When LiYO2 (P21/c) is measured, a = 6.116, b = 6.189, c = 6.197 Å (structure determination, on the paper's own axes). When LiYO2 (phase not stated) is measured, the density is 4.12 g/cm³. Within PBE, monoclinic LiYO2 (space group P21/c) is found to have a length of lattice vector a of 6.249 Å, a b-axis length of 6.130 Å, a c lattice constant of 6.347 Å, a ρ_calc of 4.028 g/cm^3, an avg. NN distance r_NN of 1.996 Å and a conventional unit cell angle β of 119.9 °. Within PBE, Hf2ZrBC2 (space group P3m1) (uniaxially strained by +1% along [0001]) is found to have a length of lattice vector a of 3.308 Å, a c lattice constant of 8.398 Å, a ρ_calc of 10.08 g/cm^3, an avg. NN distance r_NN of 2.345 Å, a shortest C nearest-neighbour distance of 2.314 Å and a maximum first-shell bond length around carbon of 2.344 Å. Pb3ZrTi2O9 (space group Pm) (+1.6% isotropic strain within the (010) plane) was studied in PBE, where its length of lattice vector a equals 6.180 Å, its b-axis length equals 3.901 Å, its c lattice constant equals 9.263 Å, its ρ_calc equals 7.192 g/cm^3, its avg. NN distance r_NN equals 2.023 Å and its shortest O nearest-neighbour distance equals 1.735 Å. Within PBE, Zr3N2O3 (space group Cmcm) (+2.4% isotropic strain within the (001) plane) is found to have a length of lattice vector a of 4.160 Å, a b-axis length of 10.95 Å, a c lattice constant of 10.54 Å, a ρ_calc of 4.838 g/cm^3, an avg. NN distance r_NN of 2.143 Å and a shortest O nearest-neighbour distance of 2.123 Å. When Na2CO3 (C2/m) is measured, a = 8.905, b = 5.237, c = 6.045 Å (on the paper's own axes). When unstrained Na2CO3 (natrite, C2/m) is measured, the density is 2.54 g/cm³. Within PBE, disodium carbonate (space group C2/m) (-1.5% isotropic strain within the (001) plane) is found to have a length of lattice vector a of 8.824 Å, a b-axis length of 5.260 Å, a c lattice constant of 6.238 Å, a ρ_calc of 2.486 g/cm^3, an avg. NN distance r_NN of 1.681 Å and a shortest O nearest-neighbour distance of 1.300 Å. Cd2SeTe (space group P3m1) was studied in r2SCAN, where its length of lattice vector a equals 4.491 Å, its c lattice constant equals 21.98 Å, its ρ_calc equals 5.597 g/cm^3, its avg. NN distance r_NN equals 2.714 Å and its shortest interatomic distance involving Cd equals 2.655 Å. Sn3SiO8 (space group C2/m) was studied in PBE, where its length of lattice vector a equals 9.237 Å, its b-axis length equals 6.210 Å, its c lattice constant equals 4.720 Å, its ρ_calc equals 6.283 g/cm^3, its avg. NN distance r_NN equals 1.921 Å and its conventional unit cell angle β equals 90.11 °. Al2AsP (space group P3m1) was studied in PBE, where its length of lattice vector a equals 3.964 Å, its c lattice constant equals 6.512 Å, its ρ_calc equals 2.996 g/cm^3, its avg. NN distance r_NN equals 2.412 Å, its shortest As nearest-neighbour distance equals 2.451 Å and its maximum first-shell bond length around arsenic equals 2.485 Å. As measured, unstrained Ge3N4 (phase not stated) has a density of 5.24 g/cm³ (298 K). As measured, unstrained Ge3N4 (β, P63/m) has a = 8.038, c = 3.074 Å. Within PBEsol, beta-trigermanium tetranitride (space group P63/m) (-1.5% isotropic strain within the (0001) plane) is found to have a length of lattice vector a of 7.972 Å, a c lattice constant of 3.123 Å, a ρ_calc of 5.293 g/cm^3, an avg. NN distance r_NN of 1.833 Å, a shortest Ge nearest-neighbour distance of 1.826 Å and a maximum first-shell bond length around germanium of 1.844 Å. Within PBEsol, ScTaAl2 (space group Pmn21) (+1% isotropic strain within the (001) plane) is found to have a length of lattice vector a of 3.807 Å, a b-axis length of 7.536 Å, a c lattice constant of 5.171 Å, a ρ_calc of 6.266 g/cm^3, an avg. NN distance r_NN of 2.651 Å and a shortest Ta nearest-neighbour distance of 2.692 Å. Within r2SCAN, Mg2TiSiO6 (space group Cm) (remark: doubtful) is found to have a length of lattice vector a of 12.84 Å. Experimentally, FeNi2S4 (Fd-3m) has a = 9.51 Å (violarite) and a density of 4.79 g/cm³ (violarite, calculated from X-ray cell). spinel FeNi2S4 was studied in PBEsol, where its length of lattice vector a equals 9.244 Å, its ρ_calc equals 5.070 g/cm^3 and its avg. NN distance r_NN equals 2.135 Å. Within PBE+D3(BJ), AlBNP (space group P-6m2) (uniaxially strained by +2% along [11-20]) is found to have a length of lattice vector a of 3.156 Å, a c lattice constant of 6.519 Å, a ρ_calc of 2.411 g/cm^3, an avg. NN distance r_NN of 1.827 Å, a shortest B nearest-neighbour distance of 1.824 Å and a maximum first-shell bond length around boron of 1.841 Å. In2AlGaN4 (space group Cm) was studied in PBEsol, where its length of lattice vector a equals 12.24 Å, its b-axis length equals 3.326 Å, its c lattice constant equals 5.807 Å, its ρ_calc equals 6.076 g/cm^3, its avg. NN distance r_NN equals 1.975 Å and its conventional unit cell angle β equals 117.8 °. Within PBEsol, KSbO3 (space group Pnma) (-1.2% biaxial strain in the (100) plane) is found to have a length of lattice vector a of 5.661 Å, a b-axis length of 7.870 Å, a c lattice constant of 5.573 Å, a ρ_calc of 5.587 g/cm^3, an avg. NN distance r_NN of 2.113 Å and a shortest Sb nearest-neighbour distance of 1.973 Å. Experimentally, Co (Fm-3m) has a = 3.545 Å (fcc, bulk) and a density of 8.7 g/cm³ (β, 293 K). cobalt metal (space group Fm-3m) was studied in PBEsol, where its length of lattice vector a equals 3.463 Å, its ρ_calc equals 9.428 g/cm^3, its avg. NN distance r_NN equals 2.449 Å, its shortest Co nearest-neighbour distance equals 2.449 Å and its maximum first-shell bond length around cobalt equals 2.449 Å. YLuCl6 (space group C2) (uniaxially strained by +0.5% along [100]) was studied in PBE+D3(BJ), where its length of lattice vector a equals 6.803 Å, its b-axis length equals 11.65 Å, its c lattice constant equals 6.378 Å, its ρ_calc equals 3.348 g/cm^3, its avg. NN distance r_NN equals 2.601 Å and its shortest Cl nearest-neighbour distance equals 2.595 Å. CrTiCN (space group Cm) (+1.5% isotropic strain within the (001) plane) was studied in PBEsol, where its length of lattice vector a equals 5.138 Å, its b-axis length equals 3.036 Å, its c lattice constant equals 5.014 Å, its ρ_calc equals 5.703 g/cm^3, its avg. NN distance r_NN equals 2.068 Å and its shortest N nearest-neighbour distance equals 2.095 Å. Measurements on MnPd (Pm-3m) find a = 3.16 Å (β, CsCl type, approximate). Within PBEsol, B2 MnPd is found to have a length of lattice vector a of 3.050 Å, a ρ_calc of 9.443 g/cm^3, an avg. NN distance r_NN of 2.641 Å, a shortest Pd nearest-neighbour distance of 2.641 Å and a maximum first-shell bond length around palladium of 2.641 Å. Experiment gives unstrained CuBr (zinc blende, F-43m) a = 5.69 Å (300 K, X-ray diffraction). Experiment gives unstrained CuBr (γ, F-43m) a density of 5.132 g/cm³ (289 K, pycnometry). γ-copper monobromide (space group F-43m) (+2% isotropic strain within the (111) plane) was studied in PBE, where its length of lattice vector a equals 5.764 Å, its ρ_calc equals 4.980 g/cm^3, its avg. NN distance r_NN equals 2.496 Å, its shortest Cu nearest-neighbour distance equals 2.496 Å and its maximum first-shell bond length around copper equals 2.497 Å. When K2Te (antifluorite, Fm-3m) at ambient pressure is measured, a = 8.168 Å. When K2Te (fluorite, Fm-3m) at ambient pressure is measured, the density is 2.51 g/cm³ (X-ray). Within r2SCAN, K2Te (space group Fm-3m) (at 4 GPa) is found to have a length of lattice vector a of 7.696 Å, a ρ_calc of 2.999 g/cm^3, an avg. NN distance r_NN of 3.332 Å, a shortest Te nearest-neighbour distance of 3.332 Å, a maximum first-shell bond length around tellurium of 3.332 Å and a volumetric strain of -16.91 %. MnIr3O4F6 (space group Fm-3m) was studied in PBE+U, where its length of lattice vector a equals 10.79 Å. BaLa2TiO6 (space group R32) (at 8 GPa) was studied in PBE, where its length of lattice vector a equals 6.106 Å, its c lattice constant equals 15.26 Å, its ρ_calc equals 5.652 g/cm^3, its avg. NN distance r_NN equals 2.090 Å and its volumetric strain equals -9.835 %. Within PBE, HgZnGa4S8 (space group C2) (at 3 GPa) is found to have a length of lattice vector a of 12.07 Å, a b-axis length of 5.183 Å, a c lattice constant of 10.35 Å, a ρ_calc of 4.543 g/cm^3, an avg. NN distance r_NN of 2.317 Å and a shortest S nearest-neighbour distance of 2.294 Å.